{"compound": "In2SeS", "space_group": "P-3m1", "system": "sheet, 3 layers", "method": "PBE+D3(BJ)", "remark": "doubtful", "conduction band minimum below the vacuum level [eV]": 4.61}
{"compound": "trigonal Sc₂O₃", "space_group": "P3̄m1", "system": "(0001) surface, 16.6 Å film", "method": "MACE-MPA-0 (machine-learned potential)", "E_surf [J m⁻²]": 0.52}
{"compound": "trigonal VZrTiN₃", "space_group": "P3m1", "system": "P substitutional on N (P_N) (next to 3 Ti and 3 V), 1 in 12", "method": "PBEsol", "ΔE_sub [eV]": 2.36}
{"compound": "3R-MoSe₂", "system": "isolated sheet, 1 layer", "experimental value": "bulk MoSe2 (P63/mmc): smallest direct gap 1.54 eV (spectroscopic ellipsometry)", "method": "PBE0@PBE", "calculated E_g^dir [eV]": 2.854}
{"compound": "CsCl-type CsBr", "experimental value": "band gap 7.3 eV", "method": "PBE+D3(BJ)", "calculated E_g^dir [eV]": 4.731}
{"compound": "Sn₃GeS₂Se₆", "system": "isolated sheet", "method": "HSE06", "remark": "doubtful", "VBM depth below vacuum [eV]": 6.41}
{"compound": "rhombohedral In₂PAs", "space_group": "R3̄m", "method": "PET-OMat-S (machine-learned potential)", "remark": "without LO-TO splitting", "ω_max(Γ) [cm^-1]": 180}
{"compound": "monoclinic Cd₃Hg₂Se₂Te₃", "space_group": "Cm", "system": "neutral Te-on-Se antisite defect (Te_Se) (next to 4 Cd), 30-atom cell", "method": "PBEsol", "mean outward relaxation of the nearest neighbours around the defect [angstrom]": 0.133, "maximum displacement of a host atom from its unrelaxed position [angstrom]": 0.153}
{"compound": "cubic Hf₃TiN₄", "space_group": "Pm3̄m", "system": "vanadium substitutional on Ti, 1 in 4", "method": "PBEsol", "unit-cell parameter a [angstrom]": 4.433, "average distance from the dopant site to its 6 nearest neighbors [angstrom]": 2.216, "change in average atomic volume [%]": -0.191}
{"compound": "trigonal Cd₂ZnSTe₂", "space_group": "P3m1", "system": "In substitutional on Zn (In_Zn), 1 in 4", "method": "PBEsol", "unit-cell parameter a [angstrom]": 4.369, "c [angstrom]": 10.71, "average distance from the dopant site to its 4 nearest neighbors [angstrom]": 2.830, "change in average atomic volume [%]": 3.121}
{"compound": "tetragonal In₄P₃As", "space_group": "I4̄2m", "system": "neutral missing As atom (V_As), 32-atom cell, from the pure elements", "method": "PBEsol", "formation energy [eV]": 2.53}
{"compound": "tetragonal AlGaAs₂", "space_group": "P4/mmm", "method": "PBEsol", "DOS within ~0.4 eV of E_F [states/eV per atom]": 0.442}
{"compound": "tetragonal TaTe₄", "space_group": "P4/mcc", "system": "(110) surface, 9.2 Å film", "method": "r2SCAN", "E_surf [J m⁻²]": 0.16}
{"compound": "HfSe₂", "system": "isolated sheet", "method": "optB86b-vdW", "conduction band minimum below the vacuum level [eV]": 5.62}
{"compound": "orthorhombic Zn₂TeSe", "space_group": "Pmc2₁", "experimental value": "ZnSe0.5Te0.5 (alloy, F-43m): band gap 2.3 eV", "method": "PW91", "calculated band-gap energy [eV]": 0.99}
{"compound": "antimonselite (Sb₂Se₃)", "system": "isolated sheet, 2 layers", "experimental value": "Sb2Se3 (Pnma): electron affinity 4.15 eV", "method": "LDA", "conduction band minimum below the vacuum level [eV]": 4.61}
{"compound": "rhombohedral SnGeSb₂", "space_group": "R3m", "method": "PBEsol", "unit-cell parameter a [angstrom]": 4.837, "c [angstrom]": 18.43, "theoretical density [g/cm3]": 5.801, "mean NN distance [angstrom]": 2.761, "smallest interatomic separation [angstrom]": 2.706}
{"compound": "monoclinic PtNiGe₂", "space_group": "P2₁/m", "system": "(010) surface, 7.2 Å film", "method": "PBEsol", "mean NN distance [angstrom]": 2.366, "separation of the film's two opposite outermost atomic planes [angstrom]": 5.530, "smallest interatomic separation [angstrom]": 2.304}
{"compound": "D019 YAl3", "space_group": "P63/mmc", "system": "neutral Al-on-Y antisite, 24-atom cell", "method": "rev-vdW-DF2", "DOS within ~0.4 eV of E_F [states/eV per atom]": 0.348}
{"compound": "orthorhombic HfZrO₄", "space_group": "Pmmn", "method": "RPBE", "calculated band-gap energy [eV]": 4.26}
{"compound": "CdMnCl4", "space_group": "C2/m", "system": "sheet, 1 layer", "method": "rev-vdW-DF2", "conduction band minimum below the vacuum level [eV]": 4.68}
{"compound": "tetragonal CoAuAgGa", "space_group": "P4mm", "method": "vdW-DF-C09", "remark": "doubtful", "DOS within ~0.2 eV of E_F [states/eV per atom]": 0.518}
{"compound": "rhombohedral MnBi₂Se₂Te₂", "space_group": "R3̄m", "system": "isolated sheet, 1 layer", "method": "LDA", "magnetization M [μ_B/atom]": 0.71}
{"compound": "MgZn3O4", "space_group": "Pm-3m", "method": "revPBE", "ΔH_mix relative to MgO (Fm3̄m) and ZnO (Fm3̄m) [meV atom⁻¹]": -4.478}
{"compound": "orthorhombic CdGeAs₂", "space_group": "Amm2", "system": "Sb substitutional on Ge (Sb_Ge) (site 2 of 2), 1 in 8", "method": "PBE", "DOS within ~0.4 eV of E_F [states/eV per atom]": 0.296}
{"compound": "cubic PdAl₂", "space_group": "Fm3̄m", "system": "(111) surface, 10.3 Å film", "method": "AM05", "remark": "doubtful: it includes the strain energy of another functional's geometry", "E_surf [J m⁻²]": 1.28}
{"compound": "trigonal InGaSeTe", "space_group": "P3m1", "system": "As substitutional on Te (As_Te) (next to 3 Ga), 1 in 8", "method": "PBE+D3(BJ)", "unit-cell parameter a [angstrom]": 4.039, "c [angstrom]": 16.60, "average distance from the dopant site to its 3 nearest neighbors [angstrom]": 2.449, "change in average atomic volume [%]": -2.148}
{"compound": "monoclinic Li₄SiGeO₆", "space_group": "Cm", "method": "PBEsol", "volume [Å3/atom]": 10.2}
{"compound": "monoclinic IrPtSi₂", "space_group": "P2₁/m", "system": "(001) surface, 12.1 Å film", "method": "PBEsol", "workfunction [eV]": 4.71}
{"compound": "face-centered cubic Au", "system": "(111) surface, 9.3 Å film", "experimental value": "Au (Fm-3m): mean surface energy 1.4 J/m² (solid-vapor)", "method": "LDA", "E_surf [J m⁻²]": 1.13}
{"compound": "rhombohedral TaNbC₂", "space_group": "R3̄m", "method": "LDA", "volume [Å3/atom]": 10.8}
{"compound": "Hf₃ZrSe₅S₃", "system": "isolated sheet", "method": "PBEsol", "conduction band minimum below the vacuum level [eV]": 5.21}